Simulation summary

formula; symmetry; case; measured; method; remark; result
Si3GeC4; #215; germanium-site lithium (Li_Ge), site fraction 1/4; -; PBEsol; doubtful: the moment doesn't fit the electron count, so bands are partly filled on this k-mesh; "net μ_spin per cell 1.897 μ_B; maximum atom-resolved spin moment 0.114 μ_B"
In4Al4P4SbAs3; #160; -; -; PBE; -; "mh* (harmonic average over directions) 0.160 mₑ; formation energy referenced to the R3m phases of InAlPAs and InAlPSb 6.146 meV per atom; Hill shear modulus 33.28 GPa; Young's modulus (Voigt–Reuss–Hill average) 84.34 GPa; C11 111.6 GPa; C12 38.68 GPa"
Cu2InAlO4; #164; aluminum-site lead (Pb_Al), site fraction 1/4; -; PBE; doubtful; "net μ_spin per cell 0.124 μ_B; maximum atom-resolved spin moment 0.016 μ_B"
YHf2Zr; Pmm2; neutral Hf vacancy (next to 6 Hf, 2 Y and 4 Zr), 32-atom cell; -; PBEsol; -; density of electronic states g(E) within roughly 0.4 eV on either side of the Fermi level 1.101 states/eV per atom
L11 NiCu; -; (10-10) facet, thickness t = 4.4 Å; -; MEAM (force field); -; surface energy σ 1.58 J m-2
BN; #187; neutral nitrogen monovacancy (V_N) (site 2 of 2), supercell of 36 atoms; -; r2SCAN+rVV10; -; "mean outward NN displacement Δr around the defect -0.082 Å; displacement d_max of the most displaced host atom 0.082 Å"
SrCd2Sb2; P-3m1; -; -; PBE; -; formation enthalpy -0.51 eV per atom
Sr6GaN5; #193; -; -; HSE06@PBE; -; calculated ε(lowest unoccupied) − ε(highest occupied) 1.256 eV
Ge7C; P3m1; neutral Ge vacancy (site 7 of 7), 32-atom cell; -; PBEsol; -; "mean outward NN displacement Δr around the defect -0.372 Å; displacement d_max of the most displaced host atom 0.401 Å"
RbLaO2; #166; -; -; HSE06@PBE; -; calculated E_gap 5.01 eV
epsilon-FeSi-type NiSi; -; nickel-site iridium (Ir_Ni), site fraction 1/16; -; optB86b-vdW; doubtful: the average over energy may be far from the value at the Fermi level itself, and can even change the other way; density of electronic states g(E) within roughly 0.4 eV on either side of the Fermi level 0.351 states/eV per atom
TiNbAlC; #164; (10-10) facet, thickness t = 13.3 Å; -; PBE; doubtful: it includes the strain energy of another functional's geometry; surface energy σ 2.75 J m-2
Sb4SeS2Te3; #8; -; -; PBEsol; -; "mean separation ⟨d⟩ between selenium and its 3 closest neighbors 2.801 Å; mean separation ⟨d⟩ between sulfur and its 3 closest neighbors 2.788 Å"
SrZrTe6; #38; isolated sheet, 2-layer; -; LDA; -; density of electronic states g(E) within roughly 0.2 eV on either side of the Fermi level 0.363 states/eV per atom
ZrSSe; #74; selenium-site tellurium (Te_Se), site fraction 1/8; -; optB88-vdW; -; calculated ε(lowest unoccupied) − ε(highest occupied) 0.025 eV
Ta2NbC3; #71; -; -; r²SCAN; -; formation enthalpy -0.73 eV per atom
HCdOCl; P63mc; Ag substituting for Cd, 1 in 8; -; PBE+D3; -; "net μ_spin per cell 1 μ_B; maximum atom-resolved spin moment 0.390 μ_B"
TaNbSb2; #44; (010) facet, thickness t = 3.7 Å; -; PBE; -; "mean nearest-neighbour distance 2.745 Å; distance between the top and bottom atomic planes of the slab 5.583 Å; min. internuclear distance 2.672 Å"
Sn2SeS3; #166; -; -; PET-MAD-S 1.6 (machine-learned potential); -; "Hill shear modulus 26.59 GPa; Young's modulus (Voigt–Reuss–Hill average) 66.64 GPa; formation energy referenced to the Fd-3m phases of SnS2 and SnSe2 2.974 meV per atom; ν_VRH 0.253; speed of sound (longitudinal, polycrystalline) 4.147 km/s; polycrystalline shear wave velocity 2.385 km/s"
SnPtS2Se2; #156; -; -; PBE+D3(BJ); -; "a-axis length 3.703 Å; unit cell dimension c 11.10 Å"
WRe2; #164; -; -; r²SCAN; -; density of electronic states g(E) within roughly 0.4 eV on either side of the Fermi level 0.793 states/eV per atom
PtNi2Cu2Al5; #156; (11-20) facet, thickness t = 6.0 Å; -; LDA; -; "mean nearest-neighbour distance 2.404 Å; distance between the top and bottom atomic planes of the slab 4.285 Å; min. internuclear distance 2.299 Å"
In5P3As2; Cm; neutral P vacancy (site 2 of 3), 30-atom cell; -; PBEsol; doubtful; "net μ_spin per cell 0.290 μ_B; maximum atom-resolved spin moment 0.015 μ_B"
GdYN2; #123; -; -; SevenNet-0 (machine-learned potential); -; C44 84.76 GPa
Ge5SiAsP5; #8; isolated sheet, 1L; -; r2SCAN+D3(BJ); -; formation enthalpy 0.02 eV per atom
GeSb2STe3; #160; -; -; LDA; -; bulk modulus 47 GPa
NbN; #109; -; NbN (Fm-3m): volume = 10.47 Å³/atom (diffraction); r²SCAN; -; mean atomic volume 10.9 Å3/atom
WMoGe2Si2; #12; (100) facet, thickness t = 4.0 Å; -; BLYP; doubtful: it includes the strain energy of another functional's geometry; surface energy σ 0.92 J m-2
RuIrCo; P3m1; -; -; MACE-MPA-0 (machine-learned potential); -; bulk modulus 287 GPa
Ba; #225; (111) facet, thickness t = 10.7 Å; -; LDA; doubtful; density of electronic states g(E) within roughly 0.2 eV on either side of the Fermi level 1.752 states/eV per atom
Ga2AlP3; P3m1; (11-20) surface, 5.7 Å film; -; PW91; -; valence band maximum below the vacuum level 5.54 eV
ZrTiSi2; #31; (100) facet, thickness t = 7.5 Å; -; RPBE; -; density of electronic states g(E) within roughly 0.2 eV on either side of the Fermi level 0.585 states/eV per atom